DFT results

Within PET-OMat-S (machine-learned potential), ZrSiC2 in Cm (at 1.5 gigapascals) is found to have a volume of 12.2 Å3/atom.

Within PET-OMAD-S (machine-learned potential), RhS2 in Pa-3 is found to have a volume of 15.1 Å3/atom. Experimentally, it has a volume of 14.40 Å³/atom (diffraction).

Within LDA, Ti2CN in P4/mmm (at 8 GPa) is found to have a volume of 9.1 Å3/atom.

ZrRuS4 in Cmmm (at 2.5 gigapascals) was studied in MACE-MPA-0 (machine-learned potential), where its volume equals 19.8 Å3/atom.

Within GFN1-xTB (tight binding), hcp Pd in P63/mmc (-2% biaxial strain in the (10-10) plane) is found to have a volume of 15.8 Å3/atom. Experimentally, unstrained Pd (Fm-3m) has a volume of 14.75 Å³/atom (diffraction).

PbCd5S5Se in P3m1 (at 0.5 gigapascals) was studied in PBE, where its volume equals 27.8 Å3/atom.

Within PBEsol, WC-type MoN in P-6m2 is found to have a volume of 9.9 Å3/atom. In experiments on MoN (P63mc), the volume is 10.01 Å³/atom (diffraction).

Within SevenNet-l3i5 (machine-learned potential), ScLaO3 in P3m1 is found to have a volume of 14.2 Å3/atom. When ScLaO3 (Pnma) is measured, the volume is 13.31 Å³/atom (diffraction).

Fe2As in P4/nmm (spins alternating (100) planes) was studied in PBEsol, where its volume equals 12.2 Å3/atom. Measurements on Fe2As (P4/nmm) find a volume of 13.10 Å³/atom (diffraction).

half-Heusler BiNiY was studied in PBE, where its volume equals 22.8 Å3/atom.

GeSi5 in Imm2 (+1% [001] uniaxial strain) was studied in PBEsol, where its volume equals 20.6 Å3/atom.

Within PBEsol, MgZnSiO4 in Imma (+2.4% uniaxial strain along [001]) is found to have a volume of 9.7 Å3/atom.